Simulation summary

vdW-DF3-opt2 predicts that perovskite KCoF3 (Pm-3m) has a heat of formation of -2.32 eV/atom.
r²SCANh predicts that CrF3 (R-3c) has a heat of formation of -3.21 eV/atom. When it is measured, the formation enthalpy is -1159 kJ/mol (hexagonal, 298 K).
revPBE predicts that alpha-CsCl (Pm-3m) has a heat of formation of -1.88 eV/atom. Measurements on it find a formation enthalpy of -443.1 kJ/mol (298.15 K, evaluated thermochemical data).
RPBE gives BiCu3O8Se2Cl francisite a heat of formation of -0.67 eV/atom.
DFT (PBEsol) gives CeSn3 (Pm-3m) a heat of formation of -0.58 eV/atom. In experiments on it, the formation enthalpy is -234 kJ/mol (give or take 0.021, by direct calorimetry).
SCAN predicts that YbP (Fm-3m) has a heat of formation of -1.37 eV/atom.
r²SCAN+D3 gives ZnBaF4 (Cmc21) a heat of formation of -3.43 eV/atom.
optB88-vdW predicts that RbFeMo2O8 (P-3m1) has a heat of formation of -2.07 eV/atom.
SCAN predicts that monoclinic VAg3O4 has a heat of formation of -1.27 eV/atom.
MS2 gives Mo2Bi2O9 (P21/c) a heat of formation of -1.73 eV/atom.
BEEF-vdW, with its ensemble's spread gives zincblende CuF a heat of formation of -0.93 eV/atom.
RPBE predicts that AlSb has a heat of formation of -0.20 eV/atom. Experimentally, it has a formation enthalpy of -50.4 kJ/mol (zincblende, 298.15 K).